At the PBE+D3(BJ) level, the beta-silicon nitride(0001) surface [P63/m, no. 176] (t_film = 5.9 Å) (remark: doubtful: it includes the strain energy of another functional's geometry) shows an E_surf of 2.93 J/m^2. Measurements on Si3N4 (phase not stated) find a mean surface energy of 1.8 J/m² (clean powder).

According to PBEsol+D3, the neutral oxygen self-interstitial (O_i) in Zn2MgO3 [Cm, no. 8] (simulation box of 36 atoms) has a calculated widest band gap in the vicinity of the Fermi level of 1.636 eV and a calculated gap between the highest occupied and lowest unoccupied levels of 1.636 eV. In the lab, Zn2MgO3 (alloy, P63mc) shows a band gap of 3.99 eV (film, optical transmission).

According to DFT-PBE, a nanosheet of Bi2TeSSe has an electron affinity (EA) of 4.95 eV.

According to PBE+D3, the (100) surface of CsRbO2 [Imm2] (4.2 Å film) has an electron affinity (EA) of 0.92 eV.

At the DFT-PBEsol level, Al substituting for Mg (next to 1 Se and 3 Te) in Mg3SeTe2 [Imm2] (1 in 15) (remark: doubtful) shows an energy of substitution of 2.07 eV.

At the DFT-PBE level, AlInO3 [R3c, no. 161] (remark: doubtful: it includes the strain energy of another functional's geometry) shows a formation enthalpy of -2.21 eV atom⁻¹.

According to DFT-r2SCAN, a sheet of CdTeMoO6 [P-421m] (1 layer) has an electron affinity (EA) of 4.85 eV.

At the DFT-PBE level, Ga6AsN5 [P31m, no. 157] shows a reciprocal of the direction-averaged inverse hole effective mass of 0.341 m_e.

At the MACE-MPA-0+D3(BJ) (machine-learned potential) level, MgZn4O5 [I4/mmm] shows a formation enthalpy of -1.78 eV atom⁻¹.

According to DFT-r2SCAN, a neutral missing oxygen atom (VO) (site 1 of 2) in silica (SiO2) [P6322, no. 182] (36-atom supercell, Si-rich conditions) has an E_f of 0.94 eV.

At the MACE-MPA-0 (machine-learned potential) level, the ordered Mg0.6Zn0.4O(110) surface [I4/mmm, no. 139] (t_film = 8.5 Å) shows an E_surf of 0.69 J/m^2.

According to DFT-PBE, WZn6TeN8 [Pm, no. 6] (remark: doubtful: it includes the strain energy of another functional's geometry) has a mixing energy relative to Zn3WN4 and Zn3TeN4 in the Pmn21 structure of 2.133 meV per atom.

According to r²SCAN+rVV10, a nanosheet of ordered In0.5Ga0.5S [R3m, no. 160] (N = 3 layers) (remark: doubtful) has an electron affinity (EA) of 5.18 eV.

According to DFT-PBEsol, the (001) face of cuprostibite (dicopper antimonide) (t_film = 18.4 Å) (remark: doubtful) has a density of states within about 0.2 eV of the Fermi energy of 0.381 states/eV per atom.

At the revPBE+D3(BJ) level, a neutral missing selenium atom (VSe) (site 3 of 3) in Se5S [C2, no. 5] (simulation box of 36 atoms) shows a calculated widest band gap in the vicinity of the Fermi level of 0.418 eV and a calculated gap between the highest occupied and lowest unoccupied levels of 0.000 eV.

At the optB86b-vdW level, BiVC2 [P63mc] shows a calculated band gap Eg of 0.00 eV.